Computed values

LDA predicts that TiPtHg [P4/nmm] has a DOS within ~0.2 eV of EF of 0.918 states/eV per atom.
HSE06 predicts that TiAg5 [P4/mmm] (remark: doubtful: a missing or small moment may come from starting with too little spin, or none; without LO-TO splitting) has a top zone-centre optical mode of 208 1/cm.
r2SCAN predicts that TiOs2Pb [Fm-3m] has a volume per atom of 16.2 Å³/atom.
PBEsol gives Hg2Zn [P-3m1] a ρ_calc of 12.64 g/cc, an average nearest-neighbor distance of 2.771 Å, a lattice constant a of 3.345 Å, a unit-cell parameter c of 6.325 Å and an average of the 12 shortest interatomic distances from the Hg site of 3.126 Å.
PET-MAD-S 1.6 (machine-learned potential) gives Zr2SSe2Te [P3m1] (remark: doubtful: it includes the strain energy of another functional's geometry) a formation energy per atom of -1.51 eV per atom.
RS-DDH predicts that trigonal ScInAlN3 [P3m1, trigonal] ((0001) biaxial strain, ε∥ = +2%, ε⊥ = 0) has a calculated smallest valence-to-conduction band gap at the same k-point of 3.084 eV.
r2SCAN predicts that 2H-YCuO2 (remark: without LO-TO splitting) has a top zone-centre optical mode of 737 1/cm.
SOGGA predicts that monoclinic AlNbO4 [C2/m, monoclinic] ((001) biaxial strain, ε∥ = +2%, ε⊥ = 0) has a strain-induced change in total energy of 11.78 meV/atom and a direction-averaged in-plane stress σip (positive for tension) of 8.163 GPa.
SCAN predicts that orthorhombic ZrGe2 [Fddd, orthorhombic] has a volume per atom of 17.9 Å³/atom. When ZrGe2 (Cmcm) is measured, the volume is 17.78 Å³/atom (diffraction).
PBEsol predicts that Ti2WC2Si [P-6m2] has a volume per atom of 11.7 Å³/atom.
r2SCAN predicts that γ-TeO2 [P212121] (+1.5% shear strain between [010] and [001]) has a total (electronic + ionic) dielectric constant of 15.2. Experimentally, unstrained TeO2 (P41212) has a static permittivity of 23.4 (single crystal, 298 K).
PBEsol predicts that monoclinic CaPb2SnTe4 [P2/m, monoclinic] has a bulk modulus K of 44 GPa.
r2SCAN gives tetragonal NaAlSe2 [I4/mcm, tetragonal] a calculated band gap Eg of 3.01 eV.
LDA predicts that Ag2CuPSe4 [I-4] has a formation energy per atom of -0.07 eV per atom.
r2SCAN predicts that rhombohedral Ga4BAs5 [R3m, rhombohedral] (uniaxial strain ∥ [11-20]: +0.5%) has a unit-cell parameter c of 47.83 Å, a ρ_calc of 5.250 g/cc, an average nearest-neighbor distance of 2.334 Å, a shortest Ga–X distance (X in the first shell) of 2.411 Å, a longest Ga bond length in the first coordination shell of 2.451 Å and an average Poisson strain of -0.109 %.
PET-OMAD-S (machine-learned potential) gives rhombohedral CuGePS [R3m, rhombohedral] a polycrystalline shear modulus in the Voigt-Reuss-Hill approximation of 36.73 GPa, a VRH-averaged elastic modulus E of 96.24 GPa, a c11 of 133.3 GPa, a c12 of 58.73 GPa, a c13 of 52.29 GPa and a c33 of 170.5 GPa.
PET-MAD-S 1.6 (machine-learned potential) predicts that monoclinic YCuTeS [Cm, monoclinic] has a volume per atom of 24.1 Å³/atom.
PBEsol gives monoclinic K2HfCl2I4 [C2/m, monoclinic] a mean electronic dielectric constant ε∞ of 4.006 and an isotropically averaged refractive index n(λ → ∞) of 2.002.
r2SCAN predicts that orthorhombic AgC2N3 [Pnma, orthorhombic] (uniaxial strain ∥ [001]: -3%) has a lattice constant a of 16.13 Å, a b-axis lattice constant of 3.600 Å, a unit-cell parameter c of 6.022 Å, a ρ_calc of 3.303 g/cc, an average nearest-neighbor distance of 1.339 Å and a shortest C–X distance (X in the first shell) of 1.167 Å. In experiments on AgC2N3 (Pnma), a = 16.133, b = 3.612, c = 5.983 Å (diffraction, on the paper's own axes).
DD-r2SCANH predicts that Na2ScSbS4 [P2/m] (on the lattice of Na2ScSbSe4) has a calculated band gap Eg of 2.40 eV.
PBEsol predicts that orthorhombic Hg4CdSe4Te [Imm2, orthorhombic] has a minimum optical phonon frequency ω_min at the Γ point (imaginary modes negative) of 18.17 1/cm.
HSE06 predicts that triclinic SnPb5C4Ge2 [P1, triclinic] has a DOS within ~0.4 eV of EF of 0.118 states/eV per atom and a ΔE_mix vs. Imm2 Pb3C2Ge and Imm2 Sn3C2Ge of 3.710 meV/atom.
SOGGA predicts that RuAl [Pmmn] has a calculated band gap Eg of 0.00 eV. In experiments on RuAl (Pm-3m), the band gap is 0 eV (metallic, no gap).
PBEsol gives rhombohedral RbBiSTe [R3m, rhombohedral] a c33 of 53.00 GPa, a c44 of 20.45 GPa, a Poisson's ratio (Hill) of 0.269, a polycrystalline longitudinal elastic wave velocity vl of 3.141 km/s, a vt (polycrystal) of 1.766 km/s and a ΘD (elastic) of 183.2 K.
r2SCAN predicts that ZnSnSSe [Cm] has a calculated band gap Eg of 2.01 eV.
r2SCAN predicts that orthorhombic TaNb2W2V [Cmmm, orthorhombic] has a λep of 0.719 and an electron MFP at 300 K of 5.116 nm.
HSE06 gives Sc4PAsBi2 [P2/m] (+3.6% shear strain between [010] and [001]) a calculated band gap Eg of 0.00 eV.
LDA predicts that triclinic KNaTeBrCl5 [P1, triclinic] (remark: doubtful: it includes the strain energy of another functional's geometry) has a ΔE_mix vs. P312 KNaTeBr6 and P312 KNaTeCl6 of -0.789 meV/atom.
PBEsol gives trigonal Zr3Al3Si2C4 [P-3m1, trigonal] a volume per atom of 13.4 Å³/atom.
r2SCAN+D4 gives Rb2AsOF5 [I4mm] a formation energy per atom of -2.57 eV per atom.
r2SCAN predicts that tetragonal SrScSn [P4/nmm, tetragonal] has a volume per atom of 31.6 Å³/atom.
PET-OMat-S+D3(BJ) (machine-learned potential) gives orthorhombic Zn6SeSTe4 [I222, orthorhombic] ((010) biaxial strain, ε∥ = -2.4%, ε⊥ = 0) (remark: without LO-TO splitting) a top zone-centre optical mode of 301 1/cm.